Calculated properties

crystal, space group, case, method, remark, result, lab value
trigonal tellurium, P3221, "neutral interstitial O atom (O_i), 27-atom host supercell, chemical potentials taken from the elemental phases", LAK, doubtful: it includes the strain energy of another functional's geometry, formation energy -0.43 eV, -
CoCuSi4(11-20) surface, R-3m, 7.7 Å thick layer, DFT-PBEsol, -, density of states within about 0.2 eV of the Fermi level 0.320 states/eV per atom, -
tetragonal lead(II) titanate, -, "H at the O position (H_O) (next to 1 Ti), 5.56% H doping", DFT-PBEsol, "doubtful: the moment doesn't fit the electron count, so bands are partly filled on this k-mesh", net spin moment of the cell 0.645 μB; largest spin moment on one atom 0.155 μB, -
GeSiTi, F222, -, vdW-DF-cx, doubtful: it includes the strain energy of another functional's geometry, formation energy -0.52 eV per atom, -
C2SiTi(11-20) surface, R3m, 7.9 Å thick layer, DFT-PBEsol, -, electron affinity 3.63 eV, -
GaTh2(101) surface, I4/mcm, 9.1 Å thick layer, LDA (VWN), -, density of states within about 0.2 eV of the Fermi level 1.226 states/eV per atom, -
AuCu2Hg2I8Na, F222, -, DFT-PBEsol, -, mean electron effective mass 0.17 electron masses, -
ScBiO2Se, Cmcm, -, DFT (r2SCAN), doubtful: it includes the strain energy of another functional's geometry, formation energy -2.08 eV per atom, -
AsIr2S2Sb(001) surface, P21, 11.8 Å thick layer, DFT (LDA), -, electron affinity 4.83 eV, -
bronze-phase titanium(IV) oxide(100) surface, -, 11.7 Å thick layer, DFT-PBEsol, -, electron affinity 4.73 eV, "TiO2 (rutile, P42/mnm): electron affinity = 4 eV (single crystal, vacuum-reduced n-type, derived using Au work function 4.9 eV, Au Schottky barrier height)"
copper thiogallate, Pmn21, "neutral Cu monovacancy (V_Cu), 32-atom host supercell, chemical potentials taken from the elemental phases", DFT (LDA), doubtful: it includes the strain energy of another functional's geometry, formation energy 0.65 eV, -
trigonal elemental selenium, -, "substitutional P (P_Se), substitution level 1/27", DFT-PBE, -, theoretical widest gap near the Fermi level 0.468 eV; theoretical gap between filled and empty levels 0.000 eV, undoped Se (P3121): band gap = 1.8 eV (0 K)
rutile vanadium(IV) oxide, P42/mnm, -, DFT-PBE, -, volume 9.9 Å³ per atom, volume = 9.77 Å³/atom (diffraction)
NiAs-type chromium monoantimonide(11-20) surface, -, 6.0 Å thick layer, DFT-PBE, -, surface energy 1.07 J/m², -
ordered RuTe1.25Se0.75, R3, -, PET-OMat-S (machine-learned potential), -, bulk modulus 121 GPa, -
tantalum monophosphide, Fdd2, -, PET-OMat-S (machine-learned potential), -, volume 15.9 Å³ per atom, -
Au3NbSSe3, R3m, "Mo at the Nb position (Mo_Nb), substitution level 1/4", DFT-PBE, -, net spin moment of the cell 0.926 μB; largest spin moment on one atom 0.536 μB, -
Hf2OS3(001) surface, P21, 13.1 Å thick layer, CHGNet 0.3.0 (machine-learned potential), -, surface energy 0.57 J/m², -
ordered GeS0.5Se0.5, P21/m, "2D slab, 2-layer-thick film", DFT (LDA), -, ionization potential 4.94 eV, "GeS0.5Se0.5 (alloy, Pnma): ionisation energy = 5.6 eV (XPS)"
rutile molybdenum(IV) oxide(100) surface, -, 11.7 Å thick layer, optB88-vdW, -, net magnetic moment 0.57 μB per atom, -
MgZnO2, C2/m, -, HSE06@PBE, -, theoretical smallest direct gap 4.040 eV, "MgZnO2 (alloy, P63mc): band gap = 4.5 eV (film)"
TiW3(010) surface, Cmmm, 9.0 Å thick layer, PET-OMAD-S (machine-learned potential), -, surface energy 3.03 J/m², -
IrNiSi2, Pmm2, -, DFT (LDA), -, theoretical band gap 0.00 eV, -
ordered Sn0.5Ge0.5O, P4/nmm, "neutral Ge on the Sn site (Ge_Sn), -0.75% biaxial strain in the (001) plane, 32-atom supercell", rev-vdW-DF2, -, mean outward shift of the defect site's first shell of neighbours -0.062 Å; largest shift of a host atom 0.062 Å, -